First-principles data

* HfInZr2 (P4/mmm): r2SCAN meta-GGA mean density of states in a window of roughly ±0.2 eV centred on EF 0.795 states/eV per atom, arithmetic mean of the Voigt and Reuss shear moduli 58.46 GPa, Young's modulus E in the Hill approximation 147.7 GPa, C11 153.5 GPa, C12 75.81 GPa, C13 80.52 GPa
* CFe6N2 (P-31m), at p = 20 GPa: OFR2 mean density of states in a window of roughly ±0.2 eV centred on EF 1.015 states/eV per atom, spin polarisation in the vicinity of the Fermi level -46.42 %, maximum spin magnetic moment on a single atom 1.304 Bohr magnetons
* NiTi4 (I4/m): SevenNet-0 (machine-learned potential) (remark: without LO-TO splitting) highest phonon wavenumber at q = 0 (without LO–TO splitting) 200 cm-1
* F6MgRh (P-3): DFT (PBEsol) magnetic moment 0.1 μB per atom
* Al3K2 (I4/mmm): HISS+SOC theoretical band gap 0.6 eV
* GeInLiS4 (I-4): PET-OMAD-S+D3(BJ) (machine-learned potential) formation energy -0.8 eV/atom
* Cd3Zn2Se3Te2 (Cm), -0.75% uniaxial strain along [100]: vdW-DF-cx reciprocal of the direction-averaged inverse hole effective mass 0.432 mₑ
* CuGeLu3S7 (P63), at p = 7.5 GPa: HSE06 hybrid DFT theoretical band gap 2.8 eV
* Te2W (P-6m2), ε_biax = -1.5% in the (0001) plane, all other strains zero: r²SCAN+rVV10 reciprocal of the direction-averaged inverse hole effective mass 0.621 mₑ, ΔE vs. the undeformed cell 6.290 meV atom⁻¹, mean in-plane normal stress in the tension-positive convention -2.583 GPa
* Ge2In3O14Sr3Ta (P321): DFT (PBEsol) electron band mass 0.39 mₑ
* LaRu2Si2 (I4/mmm), on the lattice of URu2Si2: HSE06 hybrid DFT theoretical band gap 0.0 eV [expt.: unstrained LaRu2Si2 (ThCr2Si2 type, I4/mmm): band gap 0 eV (a metal, no gap)]
* ordered In0.2Ga0.8P0.8Sb0.2 (Imm2), ε_biax = -2% in the (001) plane: HSE06 hybrid DFT theoretical minimum direct band gap 0.850 eV, ΔE vs. the undeformed cell 7.627 meV atom⁻¹, mean in-plane normal stress in the tension-positive convention -2.676 GPa
* AlNi2PtSc4 (R-3m), ε_biax = -0.5% in the (0001) plane: PET-OMAD-S (machine-learned potential) volume 17 Å^3/atom
* Ag4Ca2Ge3Sc (P-4m2): r2SCAN meta-GGA mean density of states in a window of roughly ±0.2 eV centred on EF 0.402 states/eV per atom, arithmetic mean of the Voigt and Reuss shear moduli 25.60 GPa, Young's modulus E in the Hill approximation 68.51 GPa, C11 91.71 GPa, C12 62.46 GPa, C13 53.90 GPa
* TaCoAl (P-62m): r2SCAN meta-GGA volume 14 Å^3/atom
* Al2As3NSb2 (P-4m2): LAK formation energy 0.1 eV/atom
* Mg2Pb5S5Se2 (Cm), uniaxial [010] strain of -3%, laterally clamped: r2SCAN meta-GGA nearest-neighbor distance averaged over all atoms 2.745 Å, minimum distance from Se to its nearest neighbors 2.837 Å, longest Se–X distance (X = first-shell neighbor) 3.215 Å
* GeO4W (Pnna), ε_biax = -2% in the (001) plane: r2SCAN meta-GGA length of lattice vector a 5.435 Å, b-axis length 11.19 Å, c-axis lattice parameter 5.063 Å, mass density 6.912 g/cm3, nearest-neighbor distance averaged over all atoms 1.862 Å, minimum distance from W to its nearest neighbors 1.809 Å
* Br6C18 (Fdd2), at p = 4.5 GPa: HSE06+D3(BJ) lowest zone-centre optic mode frequency (negative when imaginary) 23.16 cm-1
* ClOY (R-3m): rev-vdW-DF2 volume 19 Å^3/atom [expt.: ClOY (P4/nmm): volume 16.75 Å³/atom (diffraction)]
* Ag2CoLa4 (C2/m), at p = 2 GPa: DFT (PBEsol) mean density of states in a window of roughly ±0.2 eV centred on EF 0.954 states/eV per atom
* ordered AgAl0.5Ga0.5O2 (C2/m): DFT (PBEsol) theoretical band gap 1.1 eV
* Lu2Os2O7 (Fd-3m): MVS theoretical band gap 0.0 eV
* La4PdPt3Si4 (P1), Cm order: PET-OMat-S (machine-learned potential) volume 22 Å^3/atom
* cotunnite-type CdF2, keeping the CaF2 lattice: r2SCAN meta-GGA K0 85 GPa [expt.: unstrained CdF2 (fluorite, Fm-3m): bulk modulus 100.53 GPa (295 K, isothermal, ultrasonic pulse)]
* ordered Pb2CdTe2.5Se0.5 (C2/m), ε_biax = -2% in the (001) plane: HSE06 hybrid DFT ΔE vs. the undeformed cell 5.193 meV atom⁻¹, mean in-plane normal stress in the tension-positive convention -1.339 GPa
* AgS2Tl (Amm2): DFT (PBEsol) theoretical band gap 0.0 eV [expt.: AgS2Tl (phase not stated): band gap 1.1 eV]
* CrP4V3 (Pm), ε_biax = -1% in the (001) plane: HSEsol volume 12 Å^3/atom
* ordered In0.75Al0.25As (R-3m), keeping the In3AlP4 lattice: MS-B86bl (remark: doubtful) mean density of states in a window of roughly ±0.2 eV centred on EF 0.426 states/eV per atom
* Co4CuNi3 (P2/m), -1% uniaxial deformation along [010]: EAM (force field) volume 11 Å^3/atom
* ordered Hg0.4Zn0.6S0.4Te0.6 (R3m), -3% uniaxial deformation along [1-100]: N12 volume 27 Å^3/atom
* BFe6Si2 (P-62m): HSE06 hybrid DFT formation energy -0.2 eV/atom